Calculated properties

Formula & Symmetry & System & Functional & Result & observed \\
\hline
B3 beryllium selenide & - & - & perturbation theory (r2SCAN) & ion-clamped dielectric constant passed to AMSET 5.6 & - \\
tetragonal ordered CdTe$_{0.2}$S$_{0.8}$ & I$\bar{4}$m2 & - & DFT-HSE06 & mean atomic volume 27.3 Å³/atom & - \\
monoclinic BiRuO$_{4}$ & C2/c & - & DFT-r2SCAN & density 8.35 g/cc; E$_{compound}$ − E$_{competing}$ phases -24 meV/atom; crystal binding energy relative to isolated atoms 4.50 eV atom⁻¹ & - \\
zincblende gallium nitride & - & - & r2SCAN with the gap of HSE06, with independent particles & extinction coefficient κ of the film at a wavelength of 193 nm 0.44; refractive index n of the film at 193 nm 2.71 & - \\
Hf2GaSb3 & P-4m2 & - & r2SCAN, from the Fermi surface & directionally averaged Drude plasma energy 4.10 eV & - \\
monoclinic Y$_{6}$N$_{5}$ & C2/m & - & DFT-r2SCAN & mean atomic volume 16.2 Å³/atom & - \\
orthorhombic BaCd$_{4}$Ge$_{2}$(131) surface & Cmmm & - & DFT-r2SCAN & surface energy per unit area 0.57 J m-2 & - \\
monoclinic Ca$_{4}$InGe$_{4}$ & C2/c & - & DFT-r2SCAN & mean atomic volume 24.5 Å³/atom & - \\
monoclinic Y$_{2}$C$_{2}$Te(101) surface & C2/c & - & DFT-r2SCAN & surface energy per unit area 0.61 J m-2 & - \\
monoclinic Al$_{5}$As$_{3}$Se$_{3}$ & Cm & carriers: both & a thermal average over PBEsol's bands (fitted to HSE06's, with spin-orbit coupling) & valence-band conductivity effective mass based on HSE06 bands 0.959 m₀ & - \\
sulvanite copper niobium sulfide & - & temperature: 300, mass of: Nb, mass: 180.9 & Boltzmann equation in r2SCAN, with Nb's mass set to 180.9 & r2SCAN Boltzmann-transport lattice thermal conductivity κ$_{lat}$ at 300 K, averaged over x, y and z, with the mass of one element artificially changed 4.92 W m-1 K-1; lattice thermal conductivity along the most conductive direction at 300 K (BTE, r2SCAN, atomic mass of one element changed) 4.92 W m-1 K-1; smallest principal component of the lattice thermal conductivity tensor at 300 K from the Boltzmann transport equation with r²SCAN and a modified mass for one element 4.92 W m-1 K-1; ratio of κ$_{ph}$ along the most conductive direction to that along the least conductive at 300 K with one element assigned a different mass (Boltzmann transport, r²SCAN meta-GGA) 1.00; r2SCAN BTE isotope-pure κ$_{ph}$ at T = 300 K, averaged over directions, with one element assigned a different mass 4.96 W m-1 K-1; mean relative phonon linewidth at 300 K (BTE, r2SCAN, one element's mass changed) 2.33 % & - \\
Cr2TiTe4 & C2/m & (20-1) surface & DFT-r2SCAN & workfunction 4.68 eV & - \\
tetragonal HfWO$_{4}$ & I4$_{1}$/amd & - & r2SCAN+U & MFP above which phonons contribute half of κ$_{L}$ at 300 K from the Boltzmann transport equation with r²SCAN+U 24.0 nm; relative weight of four-phonon processes in the scattering of heat-conducting phonons at 300 K (r2SCAN+U Boltzmann transport) 5.0 % & - \\
monoclinic Bi$_{2}$MgMnO$_{6}$ & C2/c & - & r2SCAN+U & modulus of rigidity (G) 73 GPa; elastic modulus 183 GPa & - \\
ScHfN2 & R-3m & - & the Boltzmann equation for a metal (r2SCAN, scaled by Ziman's formula, with PBEsol's spin-orbit correction) & ρ$_{ph}$(77 K) from Ziman's resistivity formula 0.76 μΩ·cm & - \\
hexagonal cadmium telluride & - & - & r2SCAN+rVV10 & lattice thermal conductivity along the a axis at 300 K from the Boltzmann transport equation with r2SCAN 3.86 W m-1 K-1; b-axis lattice thermal conductivity at 300 K from the Boltzmann transport equation with r2SCAN 3.86 W m-1 K-1; c-axis lattice thermal conductivity at 300 K from the Boltzmann transport equation with r2SCAN 4.10 W m-1 K-1; phonon MFP at 50% of cumulative κ$_{L}$ at 300 K from the Boltzmann transport equation with r2SCAN 86.4 nm; isotropic average of the lattice thermal conductivity tensor at 300 K without isotopic disorder (phonon Boltzmann equation, r2SCAN meta-GGA) 3.99 W m-1 K-1; four-phonon contribution to the total scattering rate of heat-carrying phonons at 300 K (BTE, r2SCAN) 36.9 % & CdTe (F-43m): thermal conductivity = 7.5 W/(m K) (300 K); CdTe (zincblende, F-43m): thermal conductivity = 0.06 W/(cm K) \\